Computed values

| formula | symmetry | case | method | result | observed |
|---|---|---|---|---|---|
| Hf2 Pt1 S4 Se2 | P3m1 | Se_S⁰ (site 1 of 4), 36-atom host supercell, chemical potentials taken from the elemental phases | r²SCAN+D3(BJ) | formation energy E_f 0.54 eV | - |
| Lu3Ru2Ge3 | Cmcm | - | DFT (r2SCAN) | cell parameter a 4.200 Å; unit-cell parameter b 10.58 Å; c lattice constant 13.64 Å; D_calc 10.36 g/cm^3; average distance from each atom to its closest neighbor 2.632 Å; minimum distance between any two atoms 2.413 Å | a = 4.205, b = 10.561, c = 13.639 Å (single crystal, single-crystal X-ray diffraction, on the paper's own axes) |
| In1 Mg7 | C2/m | Nᵢ⁰, 32-atom simulation cell | DFT (PBEsol) | N(E) within ~0.4 eV of E_F 0.409 states/eV per atom | - |
| Ag1 Au4 Pd4 | I4/mmm | (100) slab, 16.9 Å thin film | PET-MAD-S 1.6 (machine-learned potential) | surface energy per unit area 1.44 J/m2 | - |